Simulation summary

cubic LiNbF6 in Fm-3m, No. 225 by PBE0 → calculated smallest direct gap 8.309 eV
ZrSn2S4Se2 in Cm, +1.5% biaxial strain in the (010) plane, other dimensions held by r2SCAN50 → calculated smallest direct gap 4.066 eV
orthorhombic AlB2N3 in Imm2, No. 44, +2% biaxial (010) strain at constant perpendicular cell length by DD-RSH-CAM → calculated smallest direct gap 5.718 eV
orthorhombic ordered Sc0.5Ga0.5N in Pmc2_1, No. 26, in the ScAlN2 lattice by HSE06 → calculated smallest direct gap 2.706 eV
tetragonal MgAgP in P4/nmm, No. 129 by r2SCANh → calculated smallest direct gap 0.437 eV
trigonal Mg2CdZn3O6 in P3m1, No. 156, +0.8% (10-10) biaxial strain by r²SCAN → calculated smallest direct gap 1.854 eV
orthorhombic CdZn3SeTe3 in Amm2, No. 38 by HSE03 → calculated smallest direct gap 1.565 eV, hole mass (harmonic mean over directions) 0.234 m_e
MgLuAlO4 in Imma, -1% uniaxial strain along [010] by TM → calculated smallest direct gap 3.084 eV
monoclinic AuS in C2/m, No. 12, -0.75% (100) biaxial strain by HSE06+D3 → calculated smallest direct gap 2.264 eV, energy relative to the unstrained cell 0.728 meV/atom, mean in-plane stress, positive in tension -0.659 GPa
tetragonal LiCd2GaS4 in I-42m, No. 121, -1.5% (001) biaxial strain by LDA → calculated smallest direct gap 1.881 eV
tetragonal HfSnO4 in I-4m2, No. 119, +1.6% biaxial (110) strain at constant perpendicular cell length by HSE06 → calculated smallest direct gap 4.868 eV
CdAt2 in P42/nmc by r2SCAN+D4+SOC → calculated smallest direct gap 0.811 eV
trigonal ScGa2AlN4 in P3m1, No. 156, -4.5% biaxial (0001) strain at constant perpendicular cell length by OFR2 → calculated smallest direct gap 2.921 eV
rhombohedral CaBi2O4 in R-3m, No. 166 by DD-r2SCANH → calculated smallest direct gap 4.174 eV
orthorhombic ordered CaSe0.25Te0.75 in Cmmm, No. 65 by HSE06 → calculated smallest direct gap 2.329 eV
orthorhombic ZnCd2S2Se in Imm2, No. 44 by r²SCAN → calculated smallest direct gap 1.441 eV
PbSnO3 in R-3 by LAK → calculated smallest direct gap 3.660 eV [experiment: PbSnO3 (Fd-3m): band gap = 2.8 eV (powder, UV-vis diffuse reflectance)]
tetragonal Li2Mg2SbP in P4mm, No. 99 by LDA → calculated smallest direct gap 0.894 eV
orthorhombic ZrSe2 in Pbca, No. 61 by r2SCAN+D3(BJ)-ATM → calculated smallest direct gap 0.951 eV [experiment: ZrSe2 (P-3m1): smallest direct gap = 1.61 eV]
rhombohedral Pb3Hg2S3Te2 in R3m, No. 160 by HSE03+SOC (remark: doubtful: the gap is so narrow that the bands may be crossed or inverted) → calculated smallest direct gap 0.570 eV
calcium ferrite-type SrIn2O4 by RS-DDH → calculated smallest direct gap 4.231 eV [experiment: band gap = 3.6 eV (tunnel structure)]
trigonal LaPbSbO6 in P312, No. 149, +2% biaxial (11-20) strain at constant perpendicular cell length by DD-RSH-CAM → calculated smallest direct gap 4.817 eV
hexagonal N in P6_3/mmc, No. 194 by LAK → calculated smallest direct gap 7.730 eV [experiment: N2 (Pa-3): optical gap = 8.5 eV (film, 6 K, VUV absorption)]
trigonal SrZn2F6 in P-31m, No. 162, +1% [1-100] uniaxial strain by HSE06 → calculated smallest direct gap 7.336 eV